First-principles data

r2SCAN predicts that Sc2GaAlAs4 in Amm2 has a volume of 26 Å3/atom.
r2SCAN gives the (001) surface of KTaO3 in C2/c (10.5 Å film) a theoretical band gap Eg of 4.2 eV. Experiment gives bulk KTaO3 (perovskite) a band gap of 3.5 eV (indirect).
r²SCAN+SOC gives Hg substituting for Ga (12-fold site) in Ca3Zn2Ga9 in C2/m (1 in 18) a density of states N(E) averaged over approximately EF ± 0.4 eV of 0.306 states/eV per atom.
PBEsol gives Zr2Si in I4/mcm an a of 6.553 Å and a c of 5.267 Å. When it is measured, a = 6.581, c = 5.372 Å (diffraction).